According to r2SCAN, BiBrO$_2$Sr (Cmcm) has a calculated energy band gap of 3.67 eV.
According to r2SCAN+rVV10, CrW2Se2S4 (R3m) has a calculated energy band gap of 0.15 eV.
According to r2SCAN, AuV$_8$ (I4/mmm) has a calculated energy band gap of 0.00 eV.
According to r2SCAN+U, LaO$_4$SrV (I4mm) has a calculated energy band gap of 0.73 eV.
As measured, I2NbO (C2) has an optical gap of 1.74 eV (nanostructure, 100 nm, optical absorption). At the r2SCAN+rVV10 level, I$_2$NbO (C2) shows a calculated energy band gap of 1.06 eV.
At the r2SCAN+U level, Gd$_5$O$_{12}$V$_2$ (C2) shows a calculated energy band gap of 1.33 eV.
According to r2SCAN+rVV10, orthorhombic rubidium dysprosium copper selenide RbDy₂CuSe₄ (#63) (remark: 4f levels left out) has a calculated energy band gap of 1.05 eV.
At the r2SCAN+U level, Ag$_2$CuMnO$_4$ (P2/m) shows a calculated energy band gap of 0.37 eV.
According to r2SCAN, Sc4TiN4 (I4/m) has a calculated energy band gap of 0.00 eV.
According to r2SCAN, CaGeO$_3$ wollastonite has a calculated energy band gap of 4.28 eV.
At the r2SCAN level, CuSO4 (Pnma) shows a calculated energy band gap of 1.15 eV.
According to r2SCAN, SrRh2As2 (P21/c) has a calculated energy band gap of 0.00 eV.